Calculated properties

1. Mg<sub>2</sub>HgZnS<sub>4</sub> (I-42m), shear strain of +1.5% between the [100] and [001] directions: PBEsol m<sub>e</sub>* 0.19 m₀
2. scrutinyite-type SnO<sub>2</sub>, under biaxial strain of -3% in the (100) plane: r²SCAN computed lowest direct bandgap 2.221 eV [measured: SnO2 (Pbcn): band gap = 3.74 eV (film, optical transmission)]
3. RuCo<sub>5</sub>Cu<sub>2</sub> (P-6m2): r²SCAN DOS within ~0.2 eV of E<sub>F</sub> 0.847 states/eV per atom, spin polarisation near the Fermi level -51.94 %, maximum atom-resolved spin moment 1.857 Bohr magnetons
4. Nb4WCr3N4 (Amm2): PBEsol (remark: without LO-TO splitting) top zone-centre optical mode 632 cm^-1